Simulation summary

At the sX-LDA level, Cs2I3Rb [No. 164] shows a calculated band gap of 4.18 eV.
At the DFT-HSE06 level, CsKAuP [P21/m] shows a calculated band gap of 1.34 eV.
According to r2SCAN+D4, AuCaP [No. 194] has a calculated band gap of 0.00 eV.
According to HSE06+D3(BJ), trigonal selenium (+1.12% shear strain between [0001] and [1-100]) has a calculated band gap of 1.49 eV. Experiment gives unstrained Se (P3121) a band gap of 1.8 eV (0 K).
At the DFT-HSE06 level, IrLiTe2 [No. 164] shows a calculated band gap of 0.60 eV.
According to EV93, B2CaGa2O7 [No. 155] (at 2 GPa) has a calculated band gap of 4.49 eV.
At the SCAN level, Li2TlI3 [P-4m2] (at 1 GPa) shows a calculated band gap of 3.07 eV.
At the DFT-HSE06 level, actinium oxide [No. 164] shows a calculated band gap of 4.95 eV.
According to DFT (LDA), hexagonal diamond Si [P63/mmc] has a calculated band gap of 0.32 eV. Experimentally, it has a band gap of 1.2 eV (4-layer polytype, optical transmission).
At the r2SCANh+SOC level, Br5Cs2ITi [No. 107] (-0.5% biaxial strain in the (110) plane) shows a calculated band gap of 1.84 eV.
At the MS-PBEl level, Ge3Pt2Ti [No. 6] (on the lattice of HfPt2Ge3) shows a calculated band gap of 0.00 eV.
According to DFT-PBEsol, Nb2NiV3 [No. 166] has a calculated band gap of 0.00 eV.
According to DFT-HSE06, ordered PbBeS0.5Se1.5 [No. 156] has a calculated band gap of 0.64 eV.
At the HSEsol level, CGaW2 [No. 8] shows a calculated band gap of 0.00 eV.
According to DFT-HSE06, MoO4Sn [No. 198] has a calculated band gap of 4.30 eV.
According to WC, zinc blende ZnO (+3.38% shear strain between [001] and [110]) has a calculated band gap of 0.56 eV. In experiments on unstrained ZnO (zinc blende, F-43m), the band gap is 3.27 eV.
At the PBE0 level, tetragonal strontium carbide shows a calculated band gap of 3.61 eV.
According to HSE12, LuScTe [No. 129] has a calculated band gap of 0.00 eV.
At the DFT-PBEsol level, sodium oxide [No. 225] shows a calculated band gap of 1.94 eV.
According to MGGAC, germanium ditelluride [No. 152] has a calculated band gap of 1.05 eV. When GeTe2 (phase not stated) is measured, the optical gap is 0.81 eV (film, annealed at 160 °C, partly crystallised, Tauc plot).
At the DFT-PBEsol level, Ti4ZrN4 [I4/m] shows a calculated band gap of 0.00 eV.
At the rVV10 level, AsSBr [P-1] shows a calculated band gap of 1.20 eV. As measured, AsSBr (phase not stated) has a band gap of 2.5 eV (temperature dependence of conductivity).
At the PBEsol+U level, scandium vanadate [No. 63] shows a calculated band gap of 3.20 eV. Measurements on ScVO4 (I41/amd) find an optical gap of 3.49 eV (77 K, lowest band of the luminescence excitation spectrum).
According to SCAN+rVV10, GeHf2O8Ti [No. 21] (on the lattice of Hf2SnGeO8) has a calculated band gap of 3.18 eV.
According to DFT (LDA), yttrium oxytelluride [No. 139] (+0.8% uniaxial strain along [100]) has a calculated band gap of 0.96 eV.
At the HISS level, Au4BaInZn [No. 119] shows a calculated band gap of 0.00 eV.
According to DFT-r2SCAN, BGaNP [No. 26] (-3.6% uniaxial strain along [100]) has a calculated band gap of 0.52 eV.
According to WC, ordered Cs0.5Rb0.5O [No. 44] has a calculated band gap of 1.73 eV.
According to HISS, F4MoN2 [No. 2] (-0.8% uniaxial strain along [100]) has a calculated band gap of 3.34 eV.
At the M11 level, Rb4HCl3 [Cmmm] (at 4 GPa) shows a calculated band gap of 9.54 eV.
At the r2SCANh level, ordered BeTe0.75S0.25 [No. 6] shows a calculated band gap of 2.39 eV.
According to DFT-r2SCAN, YGa2AlN4 [I-4] (on the lattice of ScGa2AlN4) has a calculated band gap of 2.78 eV.